When BrDyI3In [No. 14] is calculated with r2SCAN+rVV10, the theoretical density is 5.10 g/cm³.

When the zinc aluminum zirconium nitride ZnAl2Zr7N11 [No. 8] (wavelength: 555, thickness: 200) is calculated with r2SCAN, from the optical spectrum, the ωp,intra is 2.15 eV.

Measurements on SnSe (orthorhombic layered, Pnma) find a band gap of 0.98 eV (80 K, optical absorption). When SnSe [P63/mmc] is calculated with HSE06 hybrid DFT, the calculated band gap is 0.0 eV.

We ran r2SCAN+D4 on Ce2CH2 [No. 164] and found that its theoretical density is 6.37 g/cm³ and its DOS at the Fermi level is 0.788 per eV per atom.

We ran r2SCAN meta-GGA on BLiTe2 [No. 122] and found that its shear modulus is 22 GPa and its Young modulus is 56 GPa.

When the lead titanium oxide PbTiO3 [No. 160] is calculated with HSE06 hybrid DFT, the calculated band gap is 3.5 eV.

When the (10-13) surface of MgHfO2 [P63/mmc] is calculated with DFT (PBEsol), the specific surface energy is 1.4 J m⁻².

When intermetallic Li2PdSn [No. 216] is calculated with r2SCAN+rVV10, the net magnetic moment μ is 0.0 μB per atom.

When CuC5O2N2H3Br [No. 26] is calculated with r2SCAN+rVV10 (remark: the magnetic order is undecided), the net magnetic moment μ is 0.1 μB per atom.

When Ba3Ti3O6(BO3)2 [P31m] is calculated with r2SCANh, the ΔHf is -3.2 eV per atom.

When Co7ZnB4 [Pmm2] is calculated with r2SCAN meta-GGA, the volume is 9 Å^3/atom.

When the (12-38) face of intermetallic Ti2W3Re2Os [No. 166] is calculated with r2SCAN meta-GGA, the specific surface energy is 3.5 J m⁻².

When the thallium molybdenum fluoride Tl3MoF6 [No. 87] (wavelength: 193) is calculated with HSE06 with independent particles, the absorption coefficient α at λ = 193 nm from the HSE06 band structure is 62.34 per μm and the HSE06 high-frequency dielectric constant in the independent-particle approximation is 3.25.

When the (101) face of AgAuSiTe4Zn [No. 82] is calculated with r2SCAN meta-GGA, the specific surface energy is 0.2 J m⁻².

We ran HSE06 hybrid DFT on GaPSZn [No. 160] (remark: or more) and found that its HSE06 electron effective mass along the heaviest direction is 50 mₑ.

When huntite-type YGa3(BO3)4 [R32] is calculated with r2SCAN+rVV10, the volume is 10 Å^3/atom.

When IrPtSe3Te [No. 62] is calculated with r2SCAN meta-GGA, the theoretical density is 8.88 g/cm³, the energy relative to the most stable decomposition products is 27 meV/atom and the atomization energy per atom is 4.18 eV per atom.

We ran AMSET without the carriers' screening of phonons (r2SCAN's bands fitted to HSE06's, with spin-orbit coupling) on ordered K0.5Na0.5GaSb4 [No. 31] (temperature: 600, bands: hse06, carriers: electrons, doping: 19) and found that its ratio of POP to total scattering rate for electrons in the pristine crystal at T = 600 K is 78 %, its polar optical phonon scattering rate of electrons in the pure crystal at 600 K is 53.2 per ps, its σ (AMSET, ne = 10¹⁹ cm⁻³, T = 600 K) is 101 S/cm and its S (AMSET, ne = 10¹⁹ cm⁻³, T = 600 K) is -373 uV/K.

We ran r2SCAN meta-GGA on intermetallic Re14RuOs [No. 156] and found that its theoretical density is 20.64 g/cm³, its energy relative to the most stable decomposition products is -2 meV/atom, its atomization energy per atom is 7.53 eV per atom and its DOS at the Fermi level is 0.74 per eV per atom.

When the molybdenum osmium aluminum boride Mo2OsAl4B2 [No. 65] (spin-orbit: if heavy) is calculated with Ziman's formula (on r2SCAN's electron-phonon coupling, with PBEsol's spin-orbit correction), the (1/ρ)(dρ/dT) of the phonon-limited resistivity at 300 K in r2SCAN with any SOC correction is 0.431 % per K.

When the (102) face of Be2PoSe [No. 122] is calculated with r2SCAN meta-GGA, the specific surface energy is 0.4 J m⁻².

We ran ensemble Monte Carlo (on r2SCAN's valleys corrected by HSE06) on Se2Si [No. 122] (bands: hse06, direction: fastest, kelvin: 300, field: 100, length: 50) (remark: with couplings borrowed from higher states) and found that its Monte Carlo electron mobility along the field is 70 cm² V⁻¹ s⁻¹.

When the indium aluminum oxide InAlO3 [No. 33] is calculated with r2SCAN meta-GGA, the ΔHf is -2.5 eV per atom.

We ran r2SCAN+rVV10 on the cesium rubidium hafnium oxide CsRbHfO3 [No. 62] and found that its ΔHf is -2.8 eV per atom.